## SnGeSi3 (R3m)
PBE results
average DOS within approximately ±0.2 eV of the Fermi level: 0.038 states/eV per atom

## Pt5Al3 (Pbam), -1.2% (001) biaxial strain
PBEsol results
mean atomic volume: 14.2 Å^3/atom

## bismuth antimonate (P21/c)
r²SCAN results
mean atomic volume: 14.7 Å^3/atom
lab value: BiSbO4 (C2/c): volume 12.86 Å³/atom (293 K, diffraction)

## Li2BiAsF12 (P-1)
RPBE results
mean atomic volume: 13.6 Å^3/atom

## Sr4HgCdGe2 (R-3m), -2% biaxial strain in the (11-20) plane
SevenNet-l3i5 (machine-learned potential) results
energy relative to the unstrained structure: 4.297 meV per atom
mean in-plane stress σ∥ (positive = tensile): -1.203 GPa

## CdZnSe2 (P3m1)
PBE0@PBE results
calculated band gap Eg: 2.33 eV
lab value: CdZnSe2 (alloy, F-43m): band gap 2.1 eV (experimental value quoted from Adachi's 2009 compilation)

## ilmenite CdSnO3 (R-3)
MACE-MPA-0+D3(BJ) (machine-learned potential) results
formation energy from the elements: -1.67 eV atom⁻¹

## Pb2SnTiO6 (R3m)
PBEsol results
calculated band gap Eg: 2.51 eV

## GeSi4 (C2/m), +2% [010] uniaxial strain
Tersoff (force field) results
mean atomic volume: 20.7 Å^3/atom

## GeSnS3Se (P3m1)
HSE06 results
calculated Eg (direct): 1.361 eV

## Ni2AuAg (Pmm2), -3% [100] uniaxial strain, lateral dimensions fixed
PBEsol results
mean nearest-neighbour (NN) spacing: 2.635 Å
minimum first-shell distance around Ag: 2.635 Å
maximum first-shell Ag–neighbour separation r_max: 2.699 Å

## TaVO5 (Cmmm), constrained to the TaNbO5 lattice
r2SCAN+rVV10 results
average DOS within approximately ±0.4 eV of the Fermi level: 0.142 states/eV per atom

## cubic perovskite YAlO3 (Pm-3m)
LAK results
remark: doubtful: it includes the strain energy of another functional's geometry
formation energy from the elements: -3.55 eV atom⁻¹
lab value: YAlO3 (perovskite, Pnma): formation enthalpy -1813.4 kJ/mol, or -3.7589 eV/atom (298 K)

## InGaP2 (P-4m2), constrained to the InGaAs2 lattice
r²SCAN results
remark: without LO-TO splitting
ω_max(Γ): 301 1/cm
lab value: unstrained InGaP2 (alloy, F-43m): highest zone-centre phonon 372 cm⁻¹ (infrared transmission)

## cuprite copper(I) oxide, (001) biaxial strain, ε∥ = +2.4%, ε⊥ = 0
PBEsol+D3(BJ) results
electron band mass: 0.88 m_0
lab value: unstrained Cu2O (Pn-3m): electron mass 0.96 m_e

## Sn2SSe3 (P-3m1), P-3m1 ordering, 12% unlike pairs
r²SCAN results
remark: doubtful: it includes the strain energy of another functional's geometry
formation energy from the elements: -0.45 eV atom⁻¹